Computed values

| Crystal | Space group | Case | lab value | Theory | Mean atomic volume [A^3/atom] |
|---|---|---|---|---|---|
| GeSi2O6 | C222 | -0.75% uniaxial strain along [001] | - | PBE+D3(BJ) | 14.6 |
| BiVO4 | P4/nbm | +2.4% uniaxial strain along [100] | unstrained BiVO4 (Pbcn): volume = 13.51 Å³/atom (diffraction) | PBEsol | 12.6 |
| YInAlP3 | I4mm | - | - | PBEsol | 19.7 |
| MgZn2O3 | P3m1 | - | - | MACE-MPA-0+D3(BJ) (machine-learned potential) | 12.0 |
| NbAl | P4/mmm | - | - | PET-OMat-S (machine-learned potential) | 17.0 |
| TiRuO4 | P-421m | +0.5% biaxial strain in the (100) plane | - | r2SCAN | 10.5 |
| Mo4SSe3Te4 | Pm | -2.4% uniaxial strain along [010] | - | r2SCAN+rVV10 | 22.5 |
| zirconium silicon telluride | P4/nmm | - | volume = 21.66 Å³/atom (295 K, diffraction) | MACE-MPA-0 (machine-learned potential) | 23.8 |
| Y3In2Ga3 | P-6m2 | - | - | PET-OMat-S (machine-learned potential) | 25.2 |
| Ge2Bi2Te5 | Cm | +2% biaxial strain in the (010) plane | - | PBE | 34.8 |
| Si5GeN8 | Pm | -3% biaxial strain in the (001) plane | - | r2SCAN | 10.3 |
| hexagonal-diamond germanium | P6_3/mmc | - | Ge (Fd-3m): volume = 22.64 Å³/atom (298 K, diffraction) | GFN1-xTB (tight binding) | 24.4 |